Simulation summary

Formula  Space group  System  Theory  Remark  Result  measured
Ra3S4Sr  Cmmm, #65  -  PBEsol  -  static dielectric constant κ 15.4  -
GeSe6Sn2  C2/m, #12  -  r²SCAN+rVV10  -  E_form -0.34 eV per atom  -
Ba2O2SeTeZn2  P3m1, #156  -  r2SCAN  -  atomic volume 24.5 Å³/atom  -
Ga2MgNb  P4/mmm, #123  fixed MgZrGa2 cell  r2SCAN  -  average nearest-neighbor distance 2.907 Å; average Nb-site bond length (12 nearest neighbors) 2.932 Å  -
CN5Ta6  P-31m, #162  -  r2SCAN  -  N(E) within ~0.4 eV of EF 0.255 states/eV per atom  -
Ag2AuBaPt  I4mm, #107  fixed BaMg2PtAu cell  PBEsol  -  ρ0 × λ (∥ c) 14.12 10⁻¹⁶ Ω m²  -
Ba2Pt2Zn  R-3m, #166  -  PBEsol  -  c11 66.48 GPa; c12 22.99 GPa; c13 3.24 GPa; c33 20.35 GPa; c44 -3.15 GPa  -
In2Mg2O5  R3m, #160  +3% uniaxial strain parallel to [0001]  PET-MAD-S 1.6 (machine-learned potential)  -  atomic volume 13.2 Å³/atom  -
CdFe2Y3  P4/mmm, #123  -  PET-OMat-S (machine-learned potential)  without LO-TO splitting  highest Γ-point phonon frequency 176 cm⁻¹  -
Br6CsInZn  P312, #149  -  PBEsol  -  mean high-frequency relative permittivity 3.339; n∞ (orientational average) 1.827  -
BiCu2In  Pmmn, #59  -  PBEsol  -  atomic volume 19.4 Å³/atom  -
TiNbTaN3  Cm  -  PBEsol  -  vL (polycrystal) 7.861 km/s; transverse elastic wave velocity in the polycrystal 4.659 km/s; θD from the mean sound velocity 706.7 K  TiNbTaN3 (alloy, Fm-3m): Debye temperature = 673 K (calorimetric, T^3 term of low-temperature heat capacity)
γ-GaSe  R3m  -0.8% uniaxial strain along [11-20]  HSE06+D3  -  calculated band-gap energy 1.98 eV  unstrained GaSe (R3m): band gap = 2.0 eV
2H-NbS2  -  +4.5% shear deformation between [1-100] and [0001]  GFN1-xTB (tight binding)  -  N(E) within ~0.2 eV of EF 1.076 states/eV per atom; E(ε) − E(0) -13.56 meV per atom; tangential stress -0.704 GPa  -
Cu3Ga  Fm-3m, #225  -  HSE06  -  E_form -0.12 eV per atom  -
SSeSi  C2/m, #12  at a pressure of 3 GPa  HSE06+D3  -  min. optical phonon freq. at Γ (imag. as negative) 83.06 cm⁻¹  -
InLaS2  Amm2, #38  -  PET-OMAD-S (machine-learned potential)  -  atomic volume 23.1 Å³/atom  -
Cd2Pd6Pt3Tl  C2/m, #12  -  WC  -  N(E) within ~0.4 eV of EF 0.848 states/eV per atom  -
Ag2AlF5  Immm  -  LDA  doubtful: it includes the strain energy of another functional's geometry  E_form -2.42 eV per atom  -
Se4Sr5Te  Immm, #71  fixed Ba5Se4Te cell  r2SCAN  -  static dielectric constant κ 19.3  -
B2 NiMn  Pm-3m  +1.5% uniaxial strain along [111]  MACE-MPA-0 (machine-learned potential)  -  E(ε) − E(0) 2.456 meV per atom; applied uniaxial stress (σ > 0 for tension) 4.070 GPa  -
Ga2InP2Sb  Imm2, #44  -2.25% uniaxial strain parallel to [010]  PBEsol  -  E(ε) − E(0) 3.944 meV per atom; applied uniaxial stress (σ > 0 for tension) -2.329 GPa  -
MgLu2GeO6  R3  -  r2SCAN  without LO-TO splitting  highest Γ-point phonon frequency 688 cm⁻¹  -
GeSi5Sn4  R3m, #160  -  r²SCAN-L  -  N(E) within ~0.2 eV of EF 0.026 states/eV per atom  -
SrZnSi  P63/mmc  on the lattice of BaZnSi  HISS  -  N(E) within ~0.2 eV of EF 0.144 states/eV per atom  -
NaO6Pb2Ru  R3, #146  -  HSE06  doubtful: it relaxed to a cell whose proportions differ from the given one's by over 8%  E_form -1.04 eV per atom  -
Sc2PdAu3  P4mm  -  r2SCAN  -  atomic volume 18.0 Å³/atom  -
AtSY  P2_1/m, #11  -  r²SCAN+D3(BJ)+SOC  -  atomic volume 35.7 Å³/atom  -
Pb2S3  C2/m, #12  -  r²SCAN+rVV10  -  min. optical phonon freq. at Γ (imag. as negative) 32.41 cm⁻¹  -
Mo2V  P-3m1, #164  -  PBEsol  -  min. optical phonon freq. at Γ (imag. as negative) 223.0 cm⁻¹; phonon-induced electrical resistivity parallel to the basal plane at room temperature 5.351 μΩ cm; phonon-induced electrical resistivity in the c direction at room temperature 4.190 μΩ cm; electron-phonon coupling constant λ 0.247; electronic mean free path at room temperature 15.79 nm  -
CrAl2Ga2  Fmmm  -  vdW-DF3-opt1  -  atomic volume 17.7 Å³/atom  -
BaCl6KRbSr  R3, #146  -  r2SCAN  doubtful  harmonic mean of the directional hole effective masses 6.038 m_0  -